First-principles data

LDA predicts that SSb₂SeTe in R3m (remark: doubtful) has an effective mass of electrons of 0.16 m_0. r2SCAN gives WMo3Te8 in Imm2 (remark: doubtful) an effective mass of electrons of 0.55 m_0. mBJ predicts that CdO₇Zn₆ in Imm2 has an effective mass of electrons of 0.32 m_0. revTPSS predicts that CuAu-ordered Ga₀.₅Al₀.₅N has an effective mass of electrons of 0.24 m_0. PBE predicts that Cd2ZnCl6 in P-3m1 (+4.5% uniaxial strain along [11-20]) has an effective mass of electrons of 0.72 m_0. GLLB-SC gives CaClMgP in R3m an effective mass of electrons of 0.48 m_0. PBE gives C₄Cs₄CuRh in P3̄m1 (remark: doubtful) an effective mass of electrons of 0.47 m_0. Experiment gives AgCl (Fm-3m) an electron mass of 0.41 m_e (polaron). GFN1-xTB (tight binding) predicts that rock-salt AgCl in Fm3̄m has an effective mass of electrons of 0.74 m_0. vdW-DF-C09 predicts that a freestanding sheet of SSeW has an effective mass of electrons of 0.49 m_0. PBEsol predicts that O₈SiSn₂Ti in P3m1 has an effective mass of electrons of 0.73 m_0. PBE gives As₄Mg₄RbSc in P2/m (+2% biaxial strain in the (001) plane) (remark: doubtful) an effective mass of electrons of 0.42 m_0. PBE gives AlGa₃In₂N₆ in P3m1 an effective mass of electrons of 0.10 m_0. PBEsol predicts that La5YO9 in Cm (-2.4% biaxial strain in the (010) plane) has an effective mass of electrons of 1.32 m_0. LDA gives PbCdSe2 in R3m an effective mass of electrons of 0.45 m_0. LDA gives In4Te2SeS in P3m1 (-4.5% biaxial strain in the (0001) plane) (remark: doubtful: the gap is so narrow that the bands may be inverted) an effective mass of electrons of 0.07 m_0. PBE predicts that grattarolaite (Fe3PO7) in R3m (-2.4% biaxial strain in the (0001) plane) (remark: not the ground state; doubtful) has an effective mass of electrons of 4.63 m_0. PBEsol predicts that AlN₆Sc₅ in P6̄m2 has an effective mass of electrons of 0.42 m_0. PBE predicts that ordered Cd₀.₂Zn₀.₈Te in I4̄m2 (-0.5% uniaxial strain along [001]) has an effective mass of electrons of 0.09 m_0. mBJ gives Ba2ZrSnO6 in P4/mmm (+2.4% biaxial strain in the (001) plane, other dimensions held) an effective mass of electrons of 0.33 m_0. PBEsol predicts that BBa₂Cl₁₇Zr₆ in I4/m (+2.4% biaxial strain in the (110) plane) has an effective mass of electrons of 1.62 m_0. PBE+D3(BJ) gives ordered MoSe₀.₇₅S₁.₂₅ in Cm (-2.4% biaxial strain in the (100) plane) (remark: doubtful) an effective mass of electrons of 0.47 m_0. PBEsol gives HgMg2Te3 in P3m1 an effective mass of electrons of 0.06 m_0. PBE predicts that GaMgO₄Sc in R3m (+3% biaxial strain in the (10-10) plane) has an effective mass of electrons of 0.39 m_0. PBE gives Ge₃N₈SiZn₄ in P1 an effective mass of electrons of 0.21 m_0. PBE+D3(BJ) predicts that AlAsGaP in Pmm2 (remark: doubtful) has an effective mass of electrons of 0.37 m_0. PBEsol predicts that Ga₂O₈Sc₂Si in C2/m has an effective mass of electrons of 0.47 m_0. vdW-DF gives BN in P6̄m2 (+4.5% biaxial strain in the (0001) plane) (remark: doubtful) an effective mass of electrons of 1.22 m_0. Experiment gives O3SrTi (Pm-3m) an electron mass of 1.5 mₑ (a cyclotron mass, at a low temperature, by quantum oscillations, on electron-doped single crystals). PBE gives cubic O₃SrTi an effective mass of electrons of 0.57 m_0. GLLB-SC predicts that NbO₄Sc in P4̄m2 (at 8 GPa) (remark: doubtful) has an effective mass of electrons of 0.93 m_0. PBE gives BrCl₂CsPb perovskite in P4/mmm an effective mass of electrons of 0.24 m_0. PBE gives GaIn₂O₆Y in R3 an effective mass of electrons of 0.25 m_0. r2SCAN+D3(BJ) predicts that a freestanding sheet of Ga₅InTe₆ (+1.2% biaxial strain in its plane) has an effective mass of electrons of 0.30 m_0.